[HSE06+BSE] tetragonal Ca1 Cu2 O2 (I4₁/amd, tetragonal): refractive index n at 589 nm with electron-hole interaction = 2.667
[DFT-PBEsol] tetragonal Au4 Nb1 (I4/m, tetragonal), (100)-oriented surface, thickness t = 9.6 Å: density of electronic states g(E) within roughly 0.2 eV on either side of the Fermi level = 0.791 states/eV per atom
[MS1] hexagonal Pd7 Pt2 (P6̄2m, hexagonal), neutral Pd-on-Pt antisite, 27-atom simulation cell: density of electronic states g(E) within roughly 0.4 eV on either side of the Fermi level = 1.637 states/eV per atom
[DFT-PBEsol] monoclinic Al1 Bi2 O6 Sc1 (P2₁/c, monoclinic): length of lattice vector a = 5.431 Å, b lattice parameter = 5.604 Å, length of lattice vector c = 9.482 Å, crystal density = 8.220 g/cm^3, mean distance to the closest neighbouring atom = 2.024 Å, conventional unit cell angle β = 124.9 degrees
[DFT-r2SCAN] inverse Heusler Fe₂CoGe, substitutional Sc on the Fe site (next to 4 Fe and 4 Ge), site fraction 1/16: length of lattice vector a = 5.746 Å, doped-site bond distance d_avg, averaged over the 8 nearest neighbours = 2.618 Å, relative variation of the volume per atom = 3.045 %
[DFT-r2SCAN] monoclinic Ba1 O6 Pb1 Zr2 (Cm, monoclinic), substitutional H on the O site (site 4 of 4), site fraction 1/18: calculated largest spacing between adjacent energy levels near the Fermi level = 3.021 eV, calculated energy separation between the highest filled and lowest empty states = 0.000 eV
[r²SCAN+rVV10] trigonal Ag1 Co2 Ru1 (P3m1, trigonal), (112̄0)-oriented surface, thickness t = 7.9 Å: work function = 4.33 eV
[r²SCAN+D3(BJ)-ATM] rhombohedral ZrSe₂ (zirconium diselenide) (R3̄m, rhombohedral), 2D slab, 1-layer-thick film: ionization potential (IP) = 5.98 eV [expt.: ZrSe2 (P-3m1): ionisation energy = 6.12 eV (single crystal, (001) face, photoemission)]
[DFT-HSE06] PuAl2 (Fd-3m), neutral Al-on-Pu antisite, 24-atom cell (remark: doubtful: the moment doesn't fit the electron count, so bands are partly filled on this k-mesh): calculated energy separation between the highest filled and lowest empty states = 0.000 eV, cell spin magnetic moment = 4.755 μB, maximum atom-resolved spin moment = 5.432 μB
[r²SCAN+rVV10] Pt2Si3 (P63/mmc): density of electronic states g(E) within roughly 0.4 eV on either side of the Fermi level = 0.245 states/eV per atom
[PET-OMAD-S (machine-learned potential)] tetragonal Br1 Ca3 Cl2 P1 (P4/mmm, tetragonal): transverse wave speed c_T in a polycrystalline solid = 3.265 km s⁻¹, Debye characteristic temperature from elastic data = 362.4 K
[r²SCAN+SOC] Pt3Cu5 (Cmmm), Zn substituting for Cu (site 1 of 3), 1 in 20: density of electronic states g(E) within roughly 0.4 eV on either side of the Fermi level = 0.615 states/eV per atom
[DFT-HSE06] tetragonal Co2 Ga1 W1 (P4/mmm, tetragonal), neutral Co-on-W antisite, 32-atom simulation cell: density of electronic states g(E) within roughly 0.4 eV on either side of the Fermi level = 0.305 states/eV per atom
[PET-MAD-S 1.6 (machine-learned potential)] hexagonal Ge2 Mg4 Pd1 Pt1 (P6̄m2, hexagonal): lowest optical phonon frequency at Γ (imaginary shown as negative) = 70.31 cm^-1
[DFT-r2SCAN] orthorhombic K2 Pd3 Se4 (Fddd, orthorhombic), neutral interstitial He, 36-atom simulation cell: calculated largest spacing between adjacent energy levels near the Fermi level = 0.963 eV, calculated energy separation between the highest filled and lowest empty states = 0.963 eV
[PET-MAD-S 1.6 (machine-learned potential)] rhombohedral Ag1 Al1 Sc4 Zn2 (R3̄m, rhombohedral): lowest optical phonon frequency at Γ (imaginary shown as negative) = 83.86 cm^-1
[DFT-HSE06] trigonal Ca2 Cl2 Te1 (P3̄m1, trigonal): average electron effective mass = 0.49 m_e
[DFT-HSE06] Nb2Ir2GaBi (Fdd2), Os substituting for Ir, 1 in 8: calculated largest spacing between adjacent energy levels near the Fermi level = 0.851 eV, calculated energy separation between the highest filled and lowest empty states = 0.000 eV
[PBEsol+DMFT] monoclinic Fe1 Ni6 Pt2 (C2/m, monoclinic), (001)-oriented surface, thickness t = 7.2 Å: maximum long-time d-shell magnetic moment in the paramagnetic phase = 2.692 μB, max. instantaneous d moment = 2.870 μB
[DFT-r2SCAN] trigonal F6 Fe1 Li1 Ra1 (P312, trigonal), (112̄0)-oriented surface, thickness t = 5.3 Å: maximum atom-resolved spin moment = 4.089 μB
[DFT-HSE06] BeHgZnS3 (Imm2), (100) surface, 7.4 Å film: mean distance to the closest neighbouring atom = 2.218 Å, separation of the film's two opposite outermost atomic planes = 6.264 Å, shortest nearest-neighbor distance = 2.044 Å
[EAM (force field)] trigonal Ag1 Al1 Co2 (P3m1, trigonal): average volume per atom = 14.0 Å^3/atom
[DFT (LDA)] tetragonal In1 Sn2 Y2 (P4/mbm, tetragonal), (100)-oriented surface, thickness t = 7.7 Å (remark: doubtful): density of electronic states g(E) within roughly 0.2 eV on either side of the Fermi level = 0.526 states/eV per atom
[HSE06+D3(BJ)] triclinic Cd1 Hg1 O6 V2 (P1, triclinic) (remark: doubtful: the cell and its end members may not have kept one structure): mixing enthalpy with respect to P1̄ HgVO₃ and P1̄ CdVO₃ = -33.12 meV/atom